Computed values

Formula	Symmetry	Case	Functional	Average volume per atom [Å^3/atom]	lab value
BN	P-6m2	-	rev-vdW-DF2	8.8	BN (F-43m): volume 5.91 Å³/atom (diffraction)
Sr2AlBiO6	Fm-3m	at 3 GPa	MACE-MPA-0 (machine-learned potential)	12.9	-
ZrSi2O6	C222	-	rigid-ion Morse (force field)	17.7	-
PtCdSeTe	P4/mmm	-	r2SCAN	22.2	-
tetragonal Ag3 In4	I4/mmm, No. 139	(001) biaxial strain, ε = +3%	LDA	20.4	-
monoclinic Ce1 Co4 Si4 Y1	C2/m, No. 12	(001) biaxial strain, ε = -1%	LDA	14.0	-
CoNi	Imma	-	MEAM (force field)	11.0	-
cubic Ge	Ia-3, No. 206	-	PBEsol	21.0	Ge (Fd-3m): volume 22.64 Å³/atom (298 K, diffraction)
trigonal Au2 Ge2 Te5	P-3m1, No. 164	-	rev-vdW-DF2	25.7	-
PtIrGeSi	Pmn21	-	PBE	15.6	-
tetragonal Mg3 O4 Zn1	P4/mmm, No. 123	-	revPBE+D3(BJ)	9.6	-
In2TeS	Fmmm	+0.8% biaxial strain in the (001) plane	PBEsol	28.0	-
cubic Ag7 Li1	Fm-3m, No. 225	uniaxial [110] strain of +0.8%	GFN1-xTB (tight binding)	18.4	-
AgIn3	Immm	-	PBEsol	23.9	-
monoclinic Al1 Ga2 N4 Y1	Pm, No. 6	-	PBEsol	12.6	-
Bi2RuFeO6	R3	+3% biaxial strain in the (0001) plane	PET-OMat-S (machine-learned potential)	13.5	-
rhombohedral Mo3 W1	R-3m, No. 166	uniaxial [1-100] strain of -1.2%	PBE	15.8	-
tetragonal Br1 Cs1 Ge1 I2	P4/mmm, No. 123	-	PET-MAD-S 1.6 (machine-learned potential)	39.2	-
tetragonal Fe1 Ge2 O7 Pb2	P-42$_{1}$m, No. 113	-	PBE+U	16.3	-
rhombohedral Cd1 Mg1 O6 Sn2	R3, No. 146	uniaxial [0001] strain of +1.5%	r2SCAN	12.2	-
monoclinic C2 Ge2 Si3 Sn1	Pm, No. 6	-	PET-OMAD-S (machine-learned potential)	15.6	-
tetragonal Ru2 Si2 Y1	I4/mmm, No. 139	external pressure of 12 GPa	PET-OMat-S (machine-learned potential)	15.6	-
cubic Si3 Sn5	P-43m, No. 215	-	PET-MAD-S 1.6 (machine-learned potential)	29.3	-
orthorhombic Ge5 S2 Se3	Immm, No. 71	external pressure of 0.5 GPa	WC	21.1	-